Crystal	Space group	Case	Method	Remark	Result	observed
MnAl	P4/mmm	spins 120° spiral	r2SCAN	doubtful	energy relative to the parallel start 72.68 meV per Mn atom	-
YSeCl	Pmmn	-	HSE06+BSE	-	binding energy of the lowest direct exciton 0.493 eV; refractive index at 589 nm with excitons 2.444	-
TaNbWMo	P4222	-	TM	doubtful: it includes the strain energy of another functional's geometry	formation energy -0.1 eV/atom	-
ordered Mg0.2Cd0.4Zn0.4O	I-4m2	+0.8% biaxial strain parallel to (001)	MACE-MPA-0 (machine-learned potential)	-	volume 14 Å³/atom	-
BaAlGeH	P3m1	uniaxial [0001] strain of +1.5%, laterally clamped	PBEsol	without LO-TO splitting	highest zone-center phonon frequency 1240 cm-1	unstrained BaAlGeH (P3m1): highest zone-centre phonon = 1250 cm⁻¹ (powder, infrared and inelastic neutron scattering)
MoN	Pnma	-	PBEsol+DMFT	-	largest lasting moment of a d shell in the paramagnet 0.092 μB; largest instantaneous moment of a d shell 1.654 μB; mass enhancement of the quasiparticles 1.121	-
ordered Ti0.5Zr0.5S1.75Se0.25	P3m1	-	PET-OMat-S+D3(BJ) (machine-learned potential)	-	formation energy -1.5 eV/atom	-
La2YAlO6	I4/m	-	PBEsol	-	mean electron effective mass 0.78 m_e	-
CaBeSbH	P3m1	-	SevenNet-0 (machine-learned potential)	without LO-TO splitting	highest zone-center phonon frequency 1281 cm-1	-
Fe2Co3Sn	P-3m1	-	PBEsol	-	formation energy 0.0 eV/atom	-
HCl	Pnma	at a pressure of 3 GPa	SCAN	-	computed smallest direct gap 6.306 eV	-
TiNi4Pt	F-43m	at a pressure of 10 GPa	EAM (force field)	-	volume 12 Å³/atom	-